According to hybrid DFT (HSE06), Cs2RbTlCu4Ge4Se12 (P4cc) has a calculated electronic band gap of 2.2 eV.
At the hybrid DFT (HSE06) level, anatase-type tin(IV) oxide shows a calculated electronic band gap of 3.5 eV. Measurements on SnO2 (P42/mnm) find a band gap of 3.6 eV (300 K, optical).